DFT-r2SCAN run on Sr12(O2)13 in P-1 finished: volume = 14.7 Å³/atom
DFT-HSE06 run on cobalt iron aluminum oxide Co₂Fe₃AlO₈ in R3m finished: E_g (HSE06) = 1.76 eV
r2SCAN+U+rVV10 run on sodium manganese fluoride Na₂MnF₅ in P1̄ finished: formation enthalpy = -2.88 eV per atom
r2SCAN+rVV10 run on BaAu2Se2 in C2/c finished: magnetic moment = 0.00 μB per atom
r2SCAN with independent particles and HSE06's gap run on monoclinic germanium monoarsenide in C2/m, gap: HSE06, wavelength: 589, thickness: 500 finished: high-frequency dielectric constant ε_∞ in the independent-particle approximation = 15.19
DFT-r2SCAN run on BaSbO3 in Fm-3m finished: volume = 15.3 Å³/atom
r2SCAN+rVV10 run on orpiment (As2S3) in P21/c finished: volume = 23.6 Å³/atom [observed: volume = 23.14 Å³/atom (diffraction)]
DFT-PBE run on manganese aluminum carbide Mn₃AlC in Pm3̄m finished: mass per unit volume = 6.17 g/cm^3, cohesive energy per atom = 4.78 eV per atom, total density of states (TDOS) at E_F = 0.69 per eV per atom
r2SCAN+rVV10 run on Y(BH₄)Br₂ in C2/c finished: mass per unit volume = 3.30 g/cm^3, decomposition energy ΔE_d (compound minus competing phases) = -12 meV per atom, cohesive energy per atom = 3.81 eV per atom
DFT-PBE run on sodium cobalt(II) phosphate in Aem2 finished: computed energy band gap = 1.15 eV
r2SCAN+U run on rubidium iron fluoride Rb₃FeF₆ in Fm3̄m finished: formation enthalpy = -2.90 eV per atom
DFT-r2SCAN run on magnesium manganese rhenium oxide Mg₂Mn₃ReO₈ in C2/m finished: formation enthalpy = -2.16 eV per atom